Computed values

1. trifluorosulfonium tetrafluoroborate (P2$_1$/m, #11): r²SCAN+rVV10 volume 13.8 Å³ per atom [observed: (SF3)(BF4) (Pnma): volume = 13.77 Å³/atom (diffraction)]